Formula & Space group & System & Theory & Remark & Result & experimental value \\
\hline
radium gallium oxide (Ra3Ga2O6) & I4/mmm & - & r2SCAN meta-GGA & - & formation energy -2.39 eV per atom & - \\
Ca8Ti15GeO40 & Cm & - & r2SCANh & - & calculated band gap with spin-orbit coupling 4.23 eV; density 3.57 g/cm³; energy above competing phases 34 meV/atom & - \\
strontium copper phosphide (SrCuP) & P63/mmc & temperature: 300 & r2SCAN meta-GGA & - & share of the heat-carrying phonons' scattering that is by four-phonon collisions at 300 K by the Boltzmann equation in r2SCAN 6.4 %; free path beyond which half of the heat is carried at 300 K by the Boltzmann equation in r2SCAN 36.7 nm & - \\
Yb2Zn17 & R-3m & (0001) surface & r2SCAN meta-GGA & on the YbZn3 side of (0001), next to Yb and Zn & energy of CH4's fragments side by side in r2SCAN 0.06 eV & - \\
manganese silicide (MnSi2) & P4/mmm & (1 0 1) surface plane & RPBE & - & adsorption energy of whole H2 in RPBE -0.18 eV & - \\
(1 0 0)-oriented zircon-type TbAsO4 surface & - & - & band alignment in G0W0 (on r2SCAN's bands) & 4f levels left out & ionisation energy by G0W0 9.80 eV; electron affinity by G0W0 at the most stable face 2.58 eV & - \\
SrPO3F & P21/c & - & HSE06 hybrid DFT & without LO-TO splitting & highest zone-center phonon 1213 cm⁻¹ & highest zone-centre phonon = 1192 cm⁻¹ (powder, ATR infrared spectroscopy) \\
copper niobium nitride (CuNbN2) & R-3m & - & an optimally tuned hybrid (PBE-based) & - & tuned share of exact exchange at short range 20.0 %; spread of the Wannier function that it's tuned on 1.70 Å² & - \\
rubidium indium oxide (RbInO2) & R-3m & - & r2SCAN+rVV10 & - & density 6.30 g/cm³; energy above competing phases -73 meV/atom; cohesive energy 4.11 eV/atom & - \\
calcium tin oxide (Ca6Sn2O) & Fm-3m & Al interstitial (Al_i) & r2SCAN, against HSE06's band edges & - & defect's donor level, below the conduction-band bottom 0.17 eV; defect's acceptor level, above the valence-band top 0.48 eV; defect's deepest level, from the nearer band edge 0.17 eV & - \\
calcium zirconium sulfide (Ca6ZrS8) & Fm-3m & - & r2SCAN meta-GGA & - & elongation of the equilibrium shape 1; flatness of the equilibrium shape 1; share of the equilibrium shape on its main form of face 100 %; mean surface energy of the equilibrium shape 0.511 J/m²; formation energy of a 5 nm particle -2.226 eV per atom; sphericity of the equilibrium shape 0.81 & - \\
Ho2Au2In intermetallic & P4/mbm & (1 0 0) surface plane & r2SCAN meta-GGA & - & surface energy 1.23 J/m² & - \\
SrRh6Ge4 & P-6m2 & - & r2SCAN meta-GGA & - & mean surface energy of the equilibrium shape 1.63 J/m²; share of the equilibrium shape on its main form of face 47 %; flatness of the equilibrium shape 1.049; elongation of the equilibrium shape 1; sphericity of the equilibrium shape 0.96; formation energy of a 5 nm particle -0.481 eV per atom & - \\
lanthanum gallium oxide (La4Ga2O9) & P21/c & - & r2SCAN+U, at the ground state's structure & - & estimated depth of Ce³⁺'s 5d level below the conduction band -0.02 eV & - \\
Y3Au intermetallic & Pnma & - & DFT (PBEsol) & - & shear modulus 24 GPa; Young's modulus 62 GPa & - \\
Sr2GaSbO6 & C2/m & - & r2SCAN+rVV10 & - & electrons' distance to the next band at their edge 4.03 eV; holes' least distance to the next band, among the states near their edge 0.04 eV; hole mass in the lightest direction 1.07 mₑ; hole mass in the heaviest direction 4.26 mₑ; distance from the holes' edge to the other spin's 0.00 eV; holes' distance to the next band at their edge 0.12 eV & - \\
barium yttrium gallium telluride (Ba2YGaTe5) & Cmc21 & - & r2SCAN meta-GGA & - & volume 36.3 Å³ per atom & volume = 34.73 Å³/atom (153 K, diffraction) \\
TaReSi & Pnma & (101) surface & r2SCAN+rVV10 & - & work function 4.65 eV & - \\
Ba3(BO3)As & P63/mmc & - & first-order quasi-harmonic phonons in HSE06 (with r2SCAN's k-mesh correction) & - & share of the positive part of the expansion at 300 K that modes with a negative Grüneisen parameter cancel, by HSE06 0.00 %; thermal expansion along a at 300 K by HSE06 9.3 10⁻⁶/K; thermal expansion along b at 300 K by HSE06 9.3 10⁻⁶/K; thermal expansion along c at 300 K by HSE06 25.1 10⁻⁶/K; lowest thermal expansion in any direction at 300 K by HSE06 9.3 10⁻⁶/K; highest thermal expansion in any direction at 300 K by HSE06 25.1 10⁻⁶/K & - \\
ScAu2In & Fm-3m & - & DFT (PBEsol) & - & formation energy -0.67 eV per atom & - \\
(1 0 -1)-oriented Y6Sb5Se surface & C2/m & - & r2SCAN meta-GGA & - & surface energy 0.58 J/m² & - \\
titanium cobalt germanide (Ti4Co4Ge7) & I4/mmm & - & DFT (PBEsol) & - & magnetic moment 0.00 μB per atom & - \\
(1 1 0)-oriented zinc-blende GaSb surface & - & - & DFT-LDA & - & ionization energy 4.64 eV & ionisation energy = 4.91 eV ((110) face) \\
YCoGa5 intermetallic & P4/mmm & - & RPBE & −0.27 eV on another face & adsorption energy of H by RPBE 0.14 eV & - \\
copper indium tin sulfide (CuInSnS4) & I-4 & - & r2SCAN+rVV10 & - & volume 23.1 Å³ per atom & - \\
InSiS3 & P-31m & - & G0W0@r2SCAN & - & calculated band gap by G0W0 2.27 eV & - \\
LiYSiO4 & P21/c & - & HSE06 hybrid DFT & - & magnetic moment 0.00 μB per atom & - \\
Y16Mo15O48Te & P-1 & (011) surface & r2SCAN+U & may be polar & surface energy 1.60 J/m² & - \\
potassium barium niobium sulfide (KBaNbS4) & Pnma & - & r2SCAN+rVV10 & - & energy of the cheapest swap of two unlike atoms 0.26 eV & - \\
lanthanum gallium rhodium oxide (La8Ga7RhO24) & P-1 & - & HSE06 hybrid DFT & - & magnetic moment 0.00 μB per atom & - \\
GaAlAsP & I212121 & - & r2SCAN meta-GGA & - & volume 21.6 Å³ per atom & - \\
Ag4In4(TeO4)(SeO4)7 & Cm & (110) surface & r2SCAN meta-GGA & perhaps lowered by a distortion & surface energy 0.51 J/m² & - \\